Simulation summary

perovskite potassium metatantalate (-0.75% isotropic strain within the (001) plane) was studied in PBEsol (remark: doubtful), where its κl,avg (300 K) equals 15.14 W/m-K, its lattice thermal conductivity perpendicular to the c axis at 300 K equals 15.09 W/m-K, its lattice contribution to the c-axis thermal conductivity at 300 K equals 15.23 W/m-K and its κl,avg (300 K, no isotope scattering) equals 15.22 W/m-K. In experiments on unstrained KTaO3 (Pm-3m), the thermal conductivity is 13.4 W/(m K) (300 K, 3-omega) and the thermal conductivity is 13.1 W/(m K) (300 K).

ZnHgS2 [R3m, #160] was studied in PET-OMAD-S (machine-learned potential), where its compression modulus equals 65 GPa.

cubic perovskite cesium tribromogermanate (at the lattice parameters of CsCdBr3) was studied in PBEsol, where its reciprocal of the direction-averaged inverse hole effective mass equals 0.038 mₑ.

Within r2SCAN, AlCuNi [I4mm, #107] is found to have a density of states within about 0.2 eV of the Fermi energy of 0.436 states/eV per atom, a mean magnitude of the group velocity on the Fermi surface of 6.671 10⁵ m/s, an isotropically averaged Drude plasma energy of 6.956 eV, a bare in-plane plasma frequency ωp,ab of 6.949 eV, an intraband plasma energy for polarisation parallel to the c axis of 6.969 eV and a ρ × λ (directional average) of 7.408 10⁻¹⁶ Ω m².

TiNb2N3 [P-6m2] was studied in PBE (remark: without LO-TO splitting), where its ω_max(Γ) equals 607 cm^-1.

MgHgS2 [R3m, #160] was studied in PET-OMAD-S (machine-learned potential), where its GH equals 15.28 GPa, its E_VRH equals 42.08 GPa, its elastic stiffness constant C11 equals 84.01 GPa, its elastic stiffness constant C12 equals 48.48 GPa, its elastic stiffness constant C13 equals 41.17 GPa and its elastic stiffness constant C33 equals 82.93 GPa.

Al3NP2 [P3m1, #156] (+1.6% isotropic strain within the (11-20) plane) was studied in PBEsol, where its mean atomic volume equals 17.2 Å³ per atom.

ZnMgSSe [P3m1, #156] (under 6 GPa) was studied in MS2, where its electron effective mass equals 0.21 mₑ.